Simulation summary

YAlSi (Cmcm) | DFT-r2SCAN | V/N 19.6 Å^3/atom [observed: volume = 19.57 Å³/atom (diffraction)]
TiWO4 (C2/m) | DFT-PBEsol | V/N 10.6 Å^3/atom
RbKPdTe2 (Imm2) | r²SCAN+rVV10 | V/N 35.5 Å^3/atom
zinc indium selenide (Amm2) | optB86b-vdW | V/N 27.4 Å^3/atom [observed: ZnIn2Se4 (I-4): volume = 26.60 Å³/atom (diffraction)]